DFT results

| Compound | Space group | Case | Functional | Theoretical smallest direct gap [eV] | lab value |
|---|---|---|---|---|---|
| ordered In<sub>0.5</sub>Ga<sub>0.5</sub>As | P3m1 | (0001) biaxial strain, ε = -1.6% | PBE0 | 1.048 | In0.5Ga0.5As (alloy, F-43m): band gap 0.72 eV (polycrystal, 300 K, direct, n = 5e16 to 2.5e18 cm-3, photoconductivity) |
| Sn<sub>2</sub>PbSrO<sub>6</sub> | Amm2 | +3% axial strain in the [010] direction | TPSS | 2.093 | - |
| TaScBa<sub>2</sub>O<sub>6</sub> | P4/mmm | lattice fixed to that of Ba<sub>2</sub>AlTaO<sub>6</sub> | LAK | 1.658 | unstrained TaScBa2O6 (Fm-3m): band gap 4.66 eV (powder, diffuse reflectance) |
| Pb3SO6 | P21/m | - | HSE06@PBE | 3.839 | - |